BaMgP2O7 (P21/c): calculated and measured properties

Volume: measured: 13.47 Å³/atom (diffraction) | calculated: DFT (r2SCAN) 13.59 Å³/atom